According to HSE06 hybrid DFT, NaScMnCl$_{6}$ (P312, trigonal) has a lowest optical phonon at the zone centre (negative if imaginary) of 71.76 cm⁻¹. At the PET-OMat-S (machine-learned potential) level, YTiRh2 (P4/mmm) shows a formation energy of -0.77 eV per atom. At the N12 level, Ge$_{2}$Sn$_{4}$Se$_{5}$Te (P3m1, trigonal) (under biaxial strain of -1.5% in the (11$\bar{2}$0) plane, other dimensions fixed) shows an energy relative to the unstrained cell of 3.549 meV/atom and a mean in-plane stress, positive in tension of -1.279 GPa. According to TASK, Mg$_{2}$SiGeO$_{6}$ (C2/m, monoclinic) has a mean electron effective mass of 0.45 electron masses. According to DFT (PBEsol), KAg3ZrSe4 (P-43m) (-0.8% uniaxial strain along [110]) has an energy relative to the unstrained cell of 0.011 meV/atom and a uniaxial stress, positive in tension of -0.013 GPa. At the GFN1-xTB (tight binding) level, GaAl$_{5}$SbAs$_{5}$ (P3m1, trigonal) (under biaxial strain of -4.5% in the (0001) plane, other dimensions fixed) shows an energy relative to the unstrained cell of 50.86 meV/atom and a mean in-plane stress, positive in tension of -9.001 GPa. At the DFT (PBEsol) level, BaSrLa$_{2}$I$_{10}$ (C2, monoclinic) (remark: doubtful: the cell and its end members may not have kept one structure) shows an energy of mixing from BaLaI5 and SrLaI5 in the C2/c structure of 0.822 meV/atom. As measured, Au3Cu (Pm-3m) has a band gap of 0 eV (ordered L1_2, metallic, no gap). At the r2SCAN meta-GGA level, Au3Cu (Pm-3m) shows a calculated band gap of 0.00 eV. According to r2SCAN meta-GGA, SnSi$_{3}$ (Cm, monoclinic) has a volume of 23.4 Å³ per atom. According to HSE06 hybrid DFT, CsRbK$_{2}$Br$_{4}$ (P2/m, monoclinic) has a calculated smallest direct gap of 5.385 eV, a hole mass (harmonic mean over directions) of 1.647 m_e, a shear modulus (Hill average) of 6.74 GPa, a Young's modulus (Hill average) of 17.18 GPa, a Poisson's ratio (Hill average) of 0.275 and a longitudinal speed of sound in a polycrystal of 2.653 km/s. According to PET-MAD-S 1.6 (machine-learned potential), KLiCdS$_{2}$ (P3m1, trigonal) has a bulk modulus of 37 GPa. According to HSE12s, InGaSe$_{2}$ (Pmn2$_{1}$, orthorhombic) has a calculated band gap of 1.35 eV. According to LDA (VWN), ZrNi$_{2}$Si$_{2}$ (I4/mmm, tetragonal) (P = 2.5 GPa) has a density of states within about 0.2 eV of the Fermi level of 0.584 states/eV per atom. According to SevenNet-0 (machine-learned potential), NbNi4Ga (C2/m) (-2% biaxial strain in the (010) plane) has a lowest optical phonon at the zone centre (negative if imaginary) of 109.0 cm⁻¹. At the DFT (PBEsol) level, TiMoAu (P4/nmm, tetragonal) shows a resistivity from phonons at 300 K (in the basal plane) of 13.38 μΩ cm, a resistivity from phonons at 300 K (along c) of 17.05 μΩ cm, an electron-phonon coupling constant λ of 0.248 and an electrons' mean free path at 300 K of 10.16 nm. According to GW (G₀W₀@r2SCAN), Be$_{2}$GeSiP$_{4}$ (I$\bar{4}$, tetragonal) has a calculated band gap of 1.80 eV. According to HSE06 hybrid DFT, theta-MnN (I4/mmm) (+1.6% biaxial strain in the (001) plane) has a volume of 9.6 Å³ per atom. According to DFT (PBEsol), B3N2P (I-4m2) (-0.75% biaxial strain in the (110) plane) has a volume of 7.5 Å³ per atom. According to r2SCAN meta-GGA, SiNbC$_{2}$ (I4$_{1}$/amd, tetragonal) has a formation energy of 0.20 eV per atom. At the PET-OMat-S (machine-learned potential) level, CoMn (Pm$\bar{3}$m, cubic) shows a volume of 11.6 Å³ per atom. In experiments on unstrained Mg3BN3 (P63/mmc), the volume is 12.46 Å³/atom (diffraction). At the DFT (PBEsol) level, Mg3BN3 (P4/mmm) (+2% biaxial strain in the (001) plane) shows a volume of 11.0 Å³ per atom. At the vdW-DF3-opt2 level, TaCu$_{2}$Al (Fm$\bar{3}$m, cubic) shows a mean Fermi velocity of 3.563 10⁵ m/s, a shear modulus (Hill average) of 43.21 GPa, a Young's modulus (Hill average) of 119.5 GPa, an elastic constant C11 of 197.9 GPa, an elastic constant C12 of 157.1 GPa and an elastic constant C44 of 70.96 GPa. According to LDA (VWN), HfPt2Ag (I4/mmm) has a density of states within about 0.2 eV of the Fermi level of 0.338 states/eV per atom and a mean Fermi velocity of 6.100 10⁵ m/s. According to HSE06 hybrid DFT, CsAgTe (P4/nmm, tetragonal) has a calculated smallest direct gap of 1.771 eV.